DFT results

formula	space group	system	functional	remark	result	experiment
orthorhombic NbWSe4	No. 65	-	PBEsol	-	DOS within ~0.2 eV of E_F 0.689 states/eV per atom	-
hexagonal LaZn5	No. 191	-1.6% (0001) biaxial strain	PBEsol	-	DOS within ~0.2 eV of E_F 0.366 states/eV per atom; direction-averaged in-plane stress σ_ip (positive for tension) -2.684 GPa	-
tetragonal GeO2	No. 141	-	PBE	-	atomic volume 11.2 Å3/atom	GeO2 (P42/mnm): volume = 9.26 Å³/atom (diffraction)
Co2RuCu	P-6m2	-	r²SCAN	-	net magnetization 0.90 μB/atom	-
rhombohedral Sc2InGaO6	No. 146	[11-20] axis strained uniaxially by -2.4%	PBEsol	doubtful	reciprocal of the direction-averaged inverse hole effective mass 1.348 m_0	-
low quartz (SiO2)	-	-	PBEsol	-	lattice parameter a 4.958 Å; c-axis length 5.452 Å; density ρ 2.579 g cm⁻³; mean NN distance 1.621 Å	a = 4.913, c = 5.405 Å (alpha-quartz, powder XRD), density = 2.65 g/cm³ (α-quartz (low quartz))
Au5Cu3Sn8	C2/m	+0.75% biaxial strain in the (001) plane	MACE-MPA-0 (machine-learned potential)	-	atomic volume 22.3 Å3/atom	-
trigonal InGa3Se3S	No. 156	-	optB88-vdW	-	theoretical smallest direct gap 0.597 eV	-
trigonal In2GaN2As	No. 156	-	PBEsol	-	atomic volume 17.6 Å3/atom	-
tetragonal ordered In0.75Ga0.25Se	No. 121	-0.5% (001) biaxial strain	CHGNet 0.3.0 (machine-learned potential)	-	atomic volume 27.9 Å3/atom	-
FePt3Ni2	P2/m	+0.8% biaxial strain in the (001) plane	PET-OMat-S (machine-learned potential)	-	strain-induced change in total energy 2.324 meV atom⁻¹; direction-averaged in-plane stress σ_ip (positive for tension) 0.228 GPa	-
tetragonal SrSnNb2O6	No. 123	-	MACE-MPA-0 (machine-learned potential)	-	incompressibility 184 GPa	-
rhombohedral Li2NbOsS6	No. 148	-	PBEsol	-	density ρ 4.758 g cm⁻³; mean NN distance 2.360 Å; lattice parameter a 6.112 Å; c-axis length 15.84 Å; mean distance d_avg of the 3 nearest atoms from the S site 2.384 Å	-
rhombohedral perovskite BiAlO3	-	[0001] axis strained by +2.4%, remaining dimensions unchanged	GLLB-SC	-	CBM effective mass 0.44 m_0	-
hawleyite (CdS)	-	-	GW (G0W0 from PBE)	-	theoretical band gap 1.87 eV	band gap = 2.42 eV (sphalerite, 298 K)
Ga5PSb4	I-4	-	PBEsol	-	theoretical smallest direct gap 0.295 eV	-
In2GaAlO6	P-6m2	+2% uniaxial strain along [0001]	PBE	-	lattice parameter a 3.306 Å; c-axis length 12.35 Å; density ρ 6.001 g cm⁻³; mean NN distance 1.996 Å; minimum first-shell coordination distance d_min of In 2.208 Å; longest In–neighbour distance in the first coordination sphere 2.208 Å	-
ordered MoS0.5Se1.5	-	freestanding sheet, uniaxially strained in-plane by -1%, normal to a shortest lattice vector	PBE+rVV10L	-	strain-induced change in total energy 1.140 meV atom⁻¹; uniaxial stress as force per unit width (positive for tension) -1.151 N/m	-
monoclinic ordered Ge1.5Si1.5N4	No. 5	+1% (010) biaxial strain	PBE	-	atomic volume 10.7 Å3/atom	-
LiAgGeO3	Pmm2	-	vdW-DF	doubtful: it includes the strain energy of another functional's geometry	ΔH_f -1.35 eV atom⁻¹	-
rhombohedral InGaO3	No. 148	pressurized to 16 GPa	PET-OMAD-S (machine-learned potential)	-	atomic volume 10.4 Å3/atom	InGaO3 (P63/mmc) at ambient pressure: volume = 11.42 Å³/atom (diffraction)
Hf10CoBi4Sb	I422	-	PBE	-	atomic volume 21.9 Å3/atom	-
cubic Cs2SnF6	No. 225	-	r²SCAN	-	ΔH_f -3.00 eV atom⁻¹	-
Ca3PCl3 perovskite	-	sheared by +3.6% between the [110] and [001] axes	PBEsol	-	strain-induced change in total energy 2.171 meV atom⁻¹; shear stress component 0.762 GPa	-
tetragonal ordered Sc0.8Al0.2N	No. 139	-	CHGNet 0.3.0 (machine-learned potential)	-	atomic volume 11.0 Å3/atom	-
cubic Cs2CdPbBr6	No. 225	+2% (001) biaxial strain	PBE+D3(BJ)	-	theoretical smallest direct gap 2.423 eV	-
orthorhombic AlGa2P2As	No. 44	-	PBE	-	arithmetic mean of the Voigt and Reuss shear moduli 46.37 GPa; isotropic Young's modulus in the Voigt–Reuss–Hill (VRH) scheme 114.8 GPa	-
monoclinic ordered WSe1.75S0.25	No. 8	sheared by +0.75% between the [001] and [010] axes	GFN1-xTB (tight binding)	-	reciprocal of the direction-averaged inverse hole effective mass 1.157 m_0	-
NiFe2	Fm-3m	-	revPBE	-	DOS within ~0.2 eV of E_F 1.081 states/eV per atom; mean carrier speed at the Fermi energy 2.705 10⁵ m/s; spin polarisation near the Fermi level -72.71 %; maximum local spin moment 2.777 Bohr magnetons	-
rhombohedral Eu5ZrSn4O15	No. 166	-	PBE+U	-	atomic volume 14.0 Å3/atom	-
trigonal WNb3Se7Te	No. 156	+0.75% (0001) biaxial strain	r2SCAN+D3(BJ)	-	atomic volume 22.6 Å3/atom	-
monoclinic In2GaAl2Sb5	No. 8	-1.5% (001) biaxial strain	PBEsol	-	reciprocal of the direction-averaged inverse hole effective mass 0.085 m_0; strain-induced change in total energy 4.226 meV atom⁻¹; direction-averaged in-plane stress σ_ip (positive for tension) -1.327 GPa	-